DFT results

Task: estimate the r2SCAN+SOC result for the (100) surface plane of IrCu in C2/m, monoclinic (10.7 Å thick) (remark: doubtful: it includes the strain energy of another functional's geometry).
Answer: γ_surf 1.92 J/m2

Task: estimate the DFT-r2SCAN result for Sb incorporated on the Hf sublattice in MgV2HfO6 in R3, rhombohedral (1 in every 4 substituted).
Answer: substitution energy E_sub 7.15 eV

Q: What does r2SCAN+rVV10 give for a sheet of HfZrPtSe6 in Cm (1 layer)?
A: The average nearest-neighbour interatomic distance is 2.576 Å, the distance between the outermost atomic planes is 3.257 Å, the a-axis lattice constant is 3.750 Å and the lattice parameter b is 18.75 Å.

Task: estimate the DFT-r2SCAN result for Sr2CaPd4Sb3 in P-4m2, tetragonal.
Answer: N(E) within ~0.4 eV of E_F 0.422 states/eV per atom

Task: estimate the DFT-HSE06 result for Ba3V4O13 in C2/c.
Answer: a-axis lattice constant 15.84 Å, lattice parameter b 8.955 Å, c-axis length 10.30 Å and angle between the a and c axes of the conventional cell 110.1 °
In experiments on Ba3V4O13 (C2/c), a = 16.107, b = 8.949, c = 10.171 Å (powder XRD, on the paper's own axes).

Q: What does DFT-PBEsol give for MnFe2Co8Ni in Cmm2, orthorhombic (remark: doubtful)?
A: The total magnetic moment per atom is 1.12 μ_B/atom.

Task: estimate the DFT-r2SCAN result for neutral Pt on the Y site in Mg3Y3PtPd2 in P31m, trigonal (54-atom host supercell, chemical potentials taken from the elemental phases).
Answer: formation enthalpy 1.07 eV

Task: estimate the DFT-HSE06 result for a neutral Rh-on-Zr antisite in Zr2TiRh3 in Immm (36-atom cell, from the pure elements) (remark: doubtful: it includes the strain energy of another functional's geometry).
Answer: formation enthalpy 1.91 eV

Task: estimate the CHGNet 0.3.0 (machine-learned potential) result for Ba3MnSb2O6 in P-3m1, trigonal.
Answer: bulk modulus B 43 GPa

Q: What does r2SCAN+D3(BJ) give for the (100) surface plane of Ag2SnS2Se in Cmc2_1, orthorhombic (12.2 Å thick)?
A: The γ_surf is 0.33 J/m2.

Task: estimate the DFT-r2SCAN result for Nb incorporated on the Zr sublattice in Sc4ZrRh5 in P4/mmm, tetragonal (1 in every 4 substituted).
Answer: a-axis lattice constant 3.222 Å, c-axis length 16.11 Å, average distance from the dopant site to its 8 nearest neighbors 2.762 Å and change in cell volume per atom -0.713 %

Task: estimate the DFT-r2SCAN result for the (10-10) surface plane of ZrPtSi in P-62m, hexagonal (15.1 Å thick).
Answer: average nearest-neighbour interatomic distance 2.554 Å, z_max − z_min of the slab's atomic positions 13.72 Å and shortest interatomic distance 2.360 Å

Q: What does DFT (LDA) give for Sb incorporated on the Mg sublattice in Mg2PN3 in Cmc2_1, orthorhombic (6.25% Sb substitution)?
A: The net spin magnetic moment per cell is 0.999 μ_B and the largest on-site spin moment is 0.240 μ_B.

Q: What does DFT-r2SCAN give for Cl incorporated on the Te sublattice in Hf3S3Se2Te in P3m1, trigonal (1 in every 4 substituted) (remark: doubtful: it includes the strain energy of another functional's geometry)?
A: The substitution energy E_sub is -1.24 eV.

Q: What does SOGGA give for BaPd5Ga2 in Immm, orthorhombic (remark: doubtful: it includes the strain energy of another functional's geometry)?
A: The ΔH_f is -0.59 eV atom⁻¹.

Task: estimate the DFT-r2SCAN result for Zr3O in P6_322, hexagonal.
Answer: a-axis lattice constant 5.651 Å and c-axis length 5.196 Å
As measured, Zr3O (P6322) has a = 5.617, c = 5.185 Å (powder, doped, neutron diffraction).

Task: estimate the DFT-r2SCAN result for the neutral Te vacancy (site 1 of 2) in Rh2Te in P31m, trigonal (27-atom supercell).
Answer: N(E) within ~0.4 eV of E_F 0.948 states/eV per atom

Q: What does N12 give for Ti2Ru3IrAl2 in P4/mmm, tetragonal?
A: The N(E) within ~0.4 eV of E_F is 0.352 states/eV per atom.

Q: What does LAK give for HfMo2O8 (hafnium molybdate) in P-3m1, trigonal (remark: doubtful: it includes the strain energy of another functional's geometry)?
A: The ΔH_f is -2.71 eV atom⁻¹.

Task: estimate the DFT-r2SCAN result for Ta substituting for Nb (next to 6 Mo, 6 Nb and 2 W) in Nb5W2Mo5 in C2/m (1 in 15).
Answer: a-axis lattice constant 9.643 Å, lattice parameter b 4.525 Å, c-axis length 9.666 Å, average distance from the dopant site to its 14 nearest neighbors 2.976 Å and change in cell volume per atom -0.006 %

Task: estimate the DFT-HSE06 result for Co substituting for Mo in MoB in C2/c (1 in 14).
Answer: substitution energy E_sub 1.78 eV

Q: What does HSE12s give for a film with its surfaces parallel to the (101) planes of La2PdGa10 (ca. 13 Å thick, in the ordered crystal's own setting, outermost Ga sites occupied by Ge)?
A: The WF is 4.16 eV.

Task: estimate the SevenNet-0 (machine-learned potential) result for Li5CuO4 in C2/m, monoclinic.
Answer: volume per atom 9.8 Å³/atom

Task: estimate the HISS result for the neutral F vacancy in Na2IrF6 (sodium hexafluoroiridate(IV)) in P-31m, trigonal (27-atom supercell).
Answer: computed E_LUMO − E_HOMO 1.875 eV, net spin magnetic moment per cell 2 μ_B and largest on-site spin moment 0.666 μ_B